First-principles data

When AgRh2Sc4 (space group R-3m) is calculated with r²SCAN, the V/N is 19.4 A^3/atom.
We ran r²SCAN on europium dicarbide (space group C2/c) and found that its V/N is 16.9 A^3/atom. When it is measured, the volume is 18.70 Å³/atom (298 K, diffraction).
We ran r2SCAN+rVV10 on C16H8F6 (space group C2/c) and found that its V/N is 10.2 A^3/atom.
When Zr2ZnSi (space group Amm2) is calculated with r²SCAN, the V/N is 18.4 A^3/atom.
We ran r²SCAN on InMn2Zr3 (space group P4/mmm) and found that its V/N is 20.1 A^3/atom.
We ran r²SCAN on CoSi64 (space group P-43m) and found that its V/N is 19.9 A^3/atom.
We ran r²SCAN on Sc6Co5 (space group Immm) and found that its V/N is 16.6 A^3/atom.
When Y4BiSbSe2 (space group P2/m) is calculated with r2SCAN+rVV10, the V/N is 26.9 A^3/atom.
We ran r²SCAN on Ni2Zn9Zr3 (space group Immm) and found that its V/N is 15.2 A^3/atom.
We ran r2SCAN+U+rVV10 on Cl9NaRb3V2 (space group C2/m) and found that its V/N is 25.2 A^3/atom.
When CrI5Rb2 (space group Cm) is calculated with r2SCAN+U+rVV10, the V/N is 43.4 A^3/atom.
When NiPdZn2 (space group Fm-3m) is calculated with r²SCAN, the V/N is 12.8 A^3/atom.